Compound; Space group; System; Functional; Remark; Result; experimental value
LiHN₂O₆; R32, No. 155; -; DFT (r2SCAN); doubtful; D(E) averaged from about 0.2 eV below to about 0.2 eV above EF 0.363 states/eV per atom; -
Sn2Si3; R-3m; -; DFT (LDA); -; theoretical VBM–CBM gap 0.0 eV; -
K₂TaNbO₆; R3m, No. 160; (0001)-plane biaxial strain: +3%; DFT-PBE; -; "lattice constant a 5.883 Å; c-axis lattice parameter 13.86 Å; volumetric mass density 5.375 g/cm³; average nearest-neighbour interatomic distance 2.089 Å; shortest O–X distance (X in the first shell) 1.911 Å; longest O–X distance (X = first-shell neighbor) 2.208 Å"; -
MgPt; Pm3̄m, No. 221; -; DFT-PBEsol; -; average volume per atom 15 A^3/atom; -
Sc₂Sb₂S₃Te₃; Cm, No. 8; -; PET-OMat-S (machine-learned potential); -; incompressibility 20 GPa; -
trigonal Te; P3₁21, No. 152; (0001)-plane biaxial strain: -1.5%; PBEsol+D3; -; average volume per atom 31 A^3/atom; unstrained Te (P3121): volume = 33.94 Å³/atom (diffraction)
CdCo₃O₄; Pm, No. 6; -; MACE-MPA-0 (machine-learned potential); not the ground state; average volume per atom 13 A^3/atom; -
diamond-cubic Ge; -; -; DFT (r2SCAN); -; average volume per atom 23 A^3/atom; volume = 22.63 Å³/atom (298 K, diffraction)
Mo₂SSe₂Te; P3m1, No. 156; +1.5% equibiaxial strain in (0001), other strain components zero; LDA (VWN); -; theoretical smallest direct gap 1.294 eV; -
KCuO; I4/mmm, No. 139; -; HSEsol; -; theoretical VBM–CBM gap 2.9 eV; -
FeP; Pnma, No. 62; lattice fixed to that of FeAs; DFT-PBE; -; max. atomic spin moment ms 1.288 μ_B; unstrained FeP (MnP type, Pnma): ordered moment = 0.41 μB (for Fe, double-helix order)
GeSi₅N₈; Pm, No. 6; -; HSE03; -; theoretical VBM–CBM gap 5.2 eV; -
BaCaRu₂O₆; Imm2, No. 44; -; PW91; -; theoretical VBM–CBM gap 0.0 eV; -
Na2Te; P63/mmc; -; MACE-MPA-0 (machine-learned potential); -; ΔHf -0.9 eV atom⁻¹; Na2Te (II): formation enthalpy = -351.5 kJ/mol
tetragonal YOCl; P4/nmm, No. 129; +3% equibiaxial strain in (001), other strain components zero; mBJ; doubtful; directionally averaged hole effective mass (harmonic mean) 1.317 mₑ; -
InGaAl₂Se₆; Cm, No. 8; +2.4% equibiaxial strain in (001), other strain components zero; DFT (r2SCAN); -; average electron effective mass 0.26 mₑ; -
WSe₂; -; two-dimensional structure; rev-vdW-DF2; -; conduction band minimum below the vacuum level 3.6 eV; -
Sn₃As₄; P4̄3m, No. 215; -; DFT-PBEsol; -; theoretical smallest direct gap 0.450 eV; -
BiSbAs₂O₁₀; P1̄, No. 2; -; PBE+D3(BJ); doubtful: it includes the strain energy of another functional's geometry; ΔHf -1.1 eV atom⁻¹; -
W₂MoCrC₄; Pmm2, No. 25; Pmm2 ordered phase, 44% dissimilar pairs; WC; -; average volume per atom 10 A^3/atom; -
Zn3Sc2O6; R3m; -; DFT-PBEsol; -; directionally averaged hole effective mass (harmonic mean) 1.012 mₑ; -
NaCl-type GdBi; -; (111)-plane biaxial strain: -0.8%; DFT-PBEsol; doubtful: the average over energy may be far from the value at the Fermi level itself, and can even change the other way; "D(E) averaged from about 0.2 eV below to about 0.2 eV above EF 0.182 states/eV per atom; average vF 4.439 10⁵ m/s; spin polarization P close to the Fermi level -5.53 %"; -
Mg₂ZrHfS₆; R3, No. 146; -; hybrid DFT (HSE06); -; theoretical VBM–CBM gap 2.6 eV; -
2H-SiC; P63mc; -0.5% uniaxial strain along [0001]; DFT-PBE; -; ε(0) 11; unstrained SiC (6H, P63mc): static permittivity = 9.6 (298 K)
WVO₄; P2/c, No. 13; -; DFT-PBE; -; ΔHf -2.1 eV atom⁻¹; -
InGa₃Al₂P₆; P4̄m2, No. 115; -; PET-OMat-S (machine-learned potential); -; "Hill shear modulus 44.95 GPa; Young's modulus E in the Hill approximation 112.3 GPa; elastic stiffness c11 142.1 GPa; elastic stiffness c12 27.42 GPa; elastic stiffness c13 53.79 GPa; elastic stiffness c33 116.4 GPa"; -
HfTiSe₄; P2₁/c, No. 14; P = 6 GPa; DFT-PBEsol; -; "D(E) averaged from about 0.4 eV below to about 0.4 eV above EF 0.262 states/eV per atom; ΔH relative to R3̄m -97.48 meV/atom"; -
MgCd₄Zn₃O₈; Pm, No. 6; +2.4% [001] uniaxial strain; DFT-PBEsol; -; average volume per atom 14 A^3/atom; -
Ga₂AlSb₃; P3m1, No. 156; -; MACE-MPA-0 (machine-learned potential); -; elastic stiffness c44 22.11 GPa; -
BiTeCl; P6₃mc, No. 186; +1.5% [0001] uniaxial strain; rVV10; -; average electron effective mass 0.19 mₑ; BiTeCl (P63mc): electron mass = 0.2 m_e (doped, in the basal plane, Shubnikov-de Haas oscillations)
NbSiC2; P63mc; -; SevenNet-0 (machine-learned potential); -; lowest optical phonon frequency at Γ (imaginary shown as negative) 70.13 1/cm; -
YLuSi₂O₇; C2, No. 5; (001)-plane biaxial strain: -1.5%; DFT-PBE; -; theoretical VBM–CBM gap 5.0 eV; -